Calculated properties

According to PBE, ordered In0.75Ga0.25Sb (space group Cm, monoclinic) (-1% biaxial strain in the (001) plane) has a cell volume per atom of 34.5 Å³/atom.
At the optB88-vdW level, rock-salt yttrium(III) nitride (space group Fm-3m, cubic) shows a cell volume per atom of 14.7 Å³/atom. In experiments on YN (Fm-3m), the volume is 14.50 Å³/atom (diffraction).
According to LDA, Cd3SeTe2 (space group I-4m2, tetragonal) has a cell volume per atom of 31.2 Å³/atom.
According to PBEsol, the chromium bismuth molybdenum antimonide CrBiMoSb3 (space group Pm, monoclinic) (+1.2% uniaxial strain along [100]) has a cell volume per atom of 23.2 Å³/atom.